{"compound": "Nb2WTaO8 (niobium tungsten tantalum oxide)", "space_group": "Pmmm, no. 47", "system": "using the Nb2WVO8 cell parameters", "method": "PBEsol", "average DOS within approximately ±0.4 eV of the Fermi level [states/eV per atom]": 0.491}
{"compound": "intermetallic CoNiAl3", "space_group": "R3m, no. 160", "method": "EAM (force field)", "mean atomic volume [A^3/atom]": 13.1}
{"compound": "Fe3CoNi2", "space_group": "Pmmm", "system": "at 5 GPa", "method": "PBEsol", "average DOS within approximately ±0.2 eV of the Fermi level [states/eV per atom]": 0.895, "spin polarization near E_F [%]": -52.31, "largest single-site spin moment (m_max) [Bohr magnetons]": 2.590}
{"compound": "SiSn", "space_group": "Pm-3m, no. 221", "method": "GFN1-xTB (tight binding)", "bulk modulus K [GPa]": 159}
{"compound": "Fe4N (iron nitride)", "space_group": "Pm-3m, no. 221", "method": "r2SCAN", "remark": "doubtful", "mean atomic volume [A^3/atom]": 11.0, "experiment": "Fe4N (P-43m): volume 10.89 Å³/atom (diffraction)"}
{"compound": "Cd2SnSe2Te", "space_group": "P3m1", "system": "at 3 GPa", "method": "PBE", "mean atomic volume [A^3/atom]": 25.2}
{"compound": "Hf5TaC4Si2", "space_group": "P-3m1, no. 164", "method": "LDA (VWN)", "average DOS within approximately ±0.4 eV of the Fermi level [states/eV per atom]": 0.264}
{"compound": "intermetallic SrMnCu8Ga4", "space_group": "I4/mcm, no. 140", "method": "PBE", "length of lattice vector a [Å]": 8.384, "lattice parameter c [Å]": 12.12}
{"compound": "CrFeRh4Ge2 (chromium iron rhodium germanide)", "space_group": "R-3m, no. 166", "method": "r2SCAN", "remark": "doubtful: it includes the strain energy of another functional's geometry", "formation energy from the elements [eV atom⁻¹]": -0.37}
{"compound": "MgPbLi2AsPO8", "space_group": "P3, no. 143", "method": "PBEsol", "electron effective mass [mₑ]": 0.71}
{"compound": "intermetallic Fe4Co5Pd", "space_group": "Cmmm, no. 65", "method": "PBEsol", "net spin moment [μ_B/atom]": 1.94}
{"compound": "In4PN3", "space_group": "P-43m, no. 215", "method": "PBE", "mean atomic volume [A^3/atom]": 18.4}
{"compound": "HfZrC2", "space_group": "R-3m", "system": "+4.5% shear strain between [1-100] and [0001]", "method": "r2SCAN", "average DOS within approximately ±0.2 eV of the Fermi level [states/eV per atom]": 0.126}
{"compound": "Ge4STe3", "space_group": "Pm, no. 6", "system": "(010)-plane biaxial strain: +4.5%, cell clamped out of plane", "method": "r2SCAN+rVV10", "remark": "doubtful", "E_strain [meV/atom]": 14.25}
{"compound": "xanthoconite (Ag3AsS3)", "system": "-3% uniaxial deformation along [001]", "method": "LDA", "electron effective mass [mₑ]": 0.43}
{"compound": "Ga3NO3", "space_group": "R-3m, no. 166", "method": "HSE06@PBE", "calculated lowest direct bandgap [eV]": 3.052}
{"compound": "CrTaC2 (chromium tantalum carbide)", "space_group": "R-3m, no. 166", "method": "LDA", "net spin moment [μ_B/atom]": 0.35}
{"compound": "intermetallic Ni2PdIn3", "space_group": "Cmmm, no. 65", "method": "PET-OMAD-S (machine-learned potential)", "mean atomic volume [A^3/atom]": 17.9}
{"compound": "FeLa2P2Se", "space_group": "P-6m2, no. 187", "method": "LDA", "remark": "doubtful: it includes the strain energy of another functional's geometry", "formation energy from the elements [eV atom⁻¹]": -0.65}
{"compound": "V6AlSb (vanadium aluminum antimonide)", "space_group": "Pm-3, no. 200", "method": "SevenNet-l3i5 (machine-learned potential)", "formation energy from the elements [eV atom⁻¹]": -0.17}
{"compound": "intermetallic MnFe2CoNi8", "space_group": "Pmm2, no. 25", "system": "+1.2% uniaxial deformation along [010]", "method": "PBE", "length of lattice vector a [Å]": 3.524, "lattice parameter b [Å]": 3.615, "lattice parameter c [Å]": 10.59, "volumetric mass density [g cm⁻³]": 8.553, "average nearest-neighbor distance ⟨d_NN⟩ [Å]": 2.480, "minimum first-shell coordination distance d_min of Co [Å]": 2.441}
{"compound": "ZrMoS4 (zirconium molybdenum sulfide)", "space_group": "P-6m2, no. 187", "system": "+1.6% uniaxial deformation along [0001]", "method": "GFN1-xTB (tight binding)", "remark": "doubtful: it relaxed to a cell whose proportions differ from the given one's by over 8%", "calculated band-gap energy [eV]": 0.47}
{"compound": "SrTiO3 (strontium titanium oxide)", "space_group": "P4mm, no. 99", "system": "+0.8% biaxial strain parallel to (001)", "method": "r2SCAN", "electron effective mass [mₑ]": 0.62, "experiment": "SrTiO3 (phase not stated): electron mass 4.9 m_e (5.3e+20 carriers per cm³, 4.2 K, density-of-states, all ellipsoids, n-type hydrogen-reduced, magnetic susceptibility)"}
{"compound": "Pb3Cd3S5Se", "space_group": "P3m1, no. 156", "method": "PBEsol", "mean atomic volume [A^3/atom]": 29.3}